{"formula": "wurtzite InSb", "xc": "mBJ", "calculated smallest direct gap [eV]": 0.172, "measured": "InSb (zinc blende, F-43m): band gap 0.23 eV (literature experimental data extrapolated to 0 K)"}
{"formula": "In4Ga3AlN8", "sg": "Pm", "case": "+3% shear strain between [001] and [010]", "xc": "AM05", "calculated smallest direct gap [eV]": 0.506}